Simulation summary

compound; symmetry; system; experiment; theory; remark; computed band gap Eg [eV]
tetragonal Mg₂Sc₂Ag₃Zn; #115; -; -; rev-vdW-DF2; -; 0.00
tetragonal CGe₂Si₅; #121; sheared by +0.75% between the [110] and [001] axes; -; HISS; -; 1.04
trigonal InGaN₂; #156; -; In0.5Ga0.5N (alloy, wurtzite, P63mc): band gap = 1.75 eV (film, 295 K, optical absorption); GLLB-SC; -; 1.03
rhombohedral GeSiC₂; #160; ε_[0001] = -0.5%, uniaxial; -; SOGGA11; doubtful: the gap is so narrow that the bands may be crossed or inverted; 0.05